ordered GaSe<sub>0.5</sub>S<sub>0.5</sub>, As<sub>S</sub> in a sheet, sublattice concentration 1/8 | sX-LDA | calculated maximum gap around the Fermi energy: 1.415 eV | calculated energy of the lowest unoccupied state relative to the highest occupied state: 0.784 eV | cell spin magnetic moment: 1 Bohr magnetons | maximum atom-resolved spin moment: 0.326 Bohr magnetons
ordered Ga<sub>0.6</sub>Al<sub>0.4</sub>P<sub>0.2</sub>As<sub>0.8</sub>(010) slab (Cm), 8.0 Å thick film | HSE06 | calculated lowest direct bandgap: 1.815 eV
Y<sub>3</sub>AlO<sub>6</sub> (R-3), V<sub>O</sub><sup>×</sup> (next to 1 Al), 40-atom simulation cell, with respect to the elemental phases | HSE06 (remark: doubtful: it includes the strain energy of another functional's geometry) | ΔE<sub>f</sub>: 6.99 eV
Fe6CoGe (R-3m), Cr substituting for Fe (next to 3 Co, 10 Fe and 1 Ge), 1 in 24 | r2SCAN | lattice parameter along the a axis: 4.060 Å | cell length c: 19.95 Å | average distance from the impurity site to the 14 nearest atoms: 2.657 Å | change in average atomic volume: 0.266 %
Zn2NI (Pnma) | DD-r2SCANH | calculated maximum gap around the Fermi energy: 3.333 eV | calculated energy of the lowest unoccupied state relative to the highest occupied state: 3.333 eV
ordered In<sub>0.4</sub>Ga<sub>0.6</sub>N (Imm2), Pb<sub>Ga</sub> (site 2 of 2), sublattice concentration 1/9 | r2SCAN+rVV10 | calculated maximum gap around the Fermi energy: 0.431 eV | calculated energy of the lowest unoccupied state relative to the highest occupied state: 0.000 eV [measured: In0.4Ga0.6N (alloy, P63mc): band gap = 2.05 eV (film, optical transmission)]
Ti<sub>5</sub>NbAl<sub>2</sub>C<sub>4</sub> (P3m1), V<sub>Al</sub><sup>×</sup> (next to 6 Al and 6 Ti), 48-atom simulation cell | r2SCAN+SOC | DOS near E<sub>F</sub> (about ±0.4 eV): 0.385 states/eV per atom
GeBi<sub>2</sub>Te<sub>4</sub> (R-3m), K<sub>Bi</sub>, sublattice concentration 1/8 | r2SCAN | calculated maximum gap around the Fermi energy: 0.880 eV | calculated energy of the lowest unoccupied state relative to the highest occupied state: 0.000 eV [measured: undoped GeBi2Te4 (R-3m): band gap = 0.2 eV (0 K)]
PbSn<sub>2</sub>Te<sub>3</sub>(010) slab (Immm), 15.9 Å thick film | SCAN (remark: doubtful: it includes the strain energy of another functional's geometry) | surface energy γ: 0.22 J m⁻²
TaPd(100) slab (P4/nmm), 8.2 Å thick film | r2SCAN+SOC | DOS near E<sub>F</sub> (about ±0.2 eV): 1.085 states/eV per atom
LaYO<sub>3</sub> (lanthanum yttrium oxide) (P-6m2), V<sub>O</sub><sup>×</sup>, 30-atom simulation cell | r2SCAN | mean outward NN displacement Δr around the defect: 0.090 Å | largest displacement of a host atom: 0.105 Å
As4CdCs4Zn3 (I-42m, No. 121) | PBEsol | E<sub>f</sub>: -0.41 eV per atom
La2Pd2O5 (P42/m), (110) surface, 9.4 Å film | TASK | conduction band minimum below the vacuum level: 1.64 eV
SrIr<sub>4</sub>Ga<sub>2</sub>Ge<sub>4</sub>(001) slab (I-42m), 8.9 Å thick film | r2SCAN+SOC (remark: doubtful: it includes the strain energy of another functional's geometry) | surface energy γ: 1.71 J m⁻²
CaPd<sub>2</sub>SiP(100) slab (I4mm), 8.2 Å thick film | r2SCAN-L | work function Φ: 4.08 eV
Pb5SSe4 (I4/m), (110) surface, 13.6 Å film | N12 | calculated band gap: 1.10 eV
Cs<sub>6</sub>Pt<sub>3</sub>CP<sub>5</sub> (P1), two dopants in close proximity | B3LYP | calculated maximum gap around the Fermi energy: 1.224 eV | calculated energy of the lowest unoccupied state relative to the highest occupied state: 1.224 eV
zinc blende Si<sub>0.5</sub>Ge<sub>0.5</sub>, Au<sub>Si</sub>, doped with 12.5% gold | PBEsol (remark: doubtful) | cell spin magnetic moment: 0.271 Bohr magnetons | maximum atom-resolved spin moment: 0.034 Bohr magnetons
Y<sub>2</sub>PdGa<sub>7</sub> (P-4m2), Ga<sub>Y</sub><sup>×</sup>, 30-atom simulation cell | HSE06 | DOS near E<sub>F</sub> (about ±0.4 eV): 0.248 states/eV per atom
K<sub>2</sub>TlBr<sub>3</sub> (Immm) | LDA (remark: doubtful) | directional harmonic mean hole mass ⟨1/m<sub>h</sub>*⟩⁻¹: 0.937 m_e
chalcopyrite cadmium tin phosphide, Mn<sub>Cd</sub>, sublattice concentration 1/8 | r2SCAN | lattice parameter along the a axis: 5.918 Å | cell length c: 11.56 Å | average distance from the impurity site to the 4 nearest atoms: 2.476 Å | change in average atomic volume: -0.914 %
B19 VPt(001) slab, 4.7 Å thick film | r2SCAN+SOC (remark: doubtful: it includes the strain energy of another functional's geometry) | surface energy γ: 2.08 J m⁻²
IrSn<sub>4</sub> (P4/nbm) | PBEsol | lattice parameter along the a axis: 6.334 Å | cell length c: 5.667 Å | density ρ: 9.744 g/cc | mean nearest-neighbour distance: 2.753 Å | shortest interatomic distance: 2.753 Å
SnSiGe2 (Pmc21), neutral Si-on-Sn antisite (site 2 of 2), 32-atom cell | HSE06 | calculated maximum gap around the Fermi energy: 0.489 eV | calculated energy of the lowest unoccupied state relative to the highest occupied state: 0.489 eV
ordered Ga<sub>0.4</sub>Al<sub>0.6</sub>P (Cm) | DD-r2SCANH | calculated band gap: 2.41 eV
La<sub>4</sub>Ti<sub>3</sub>O<sub>12</sub> (R-3), Cd<sub>Ti</sub> (site 2 of 2), sublattice concentration 1/6 | r2SCAN | cell spin magnetic moment: 2 Bohr magnetons | maximum atom-resolved spin moment: 0.542 Bohr magnetons
Ti<sub>4</sub>InGeN<sub>2</sub>(11-20) slab (P-6m2), 4.5 Å thick film | PBEsol | DOS near E<sub>F</sub> (about ±0.2 eV): 0.662 states/eV per atom
SmScSi (I4/mmm), (100) surface, 8.5 Å film | MACE-MPA-0 (machine-learned potential) | surface energy γ: 1.09 J m⁻²
MgRh<sub>2</sub>Al (Fm-3m) | r2SCAN+D3(BJ)-ATM+SOC (remark: doubtful) | DOS near E<sub>F</sub> (about ±0.4 eV): 0.321 states/eV per atom
Sr2H3B5O11 (C2), F substituting for O (site 6 of 6), 1 in 22 | HSE06 | lattice parameter along the a axis: 10.67 Å | b: 8.058 Å | cell length c: 6.474 Å | average distance from the impurity site to the 2 nearest atoms: 1.805 Å | change in average atomic volume: 5.267 %
Sc<sub>3</sub>Ni<sub>7</sub>P<sub>4</sub> (C2/m) | PBEsol | DOS near E<sub>F</sub> (about ±0.4 eV): 0.603 states/eV per atom
Ti4AgCu3Al4 (Amm2), neutral Cu vacancy (site 2 of 2), 36-atom cell, from the pure elements | PET-OMat-S (machine-learned potential) | ΔE<sub>f</sub>: 1.41 eV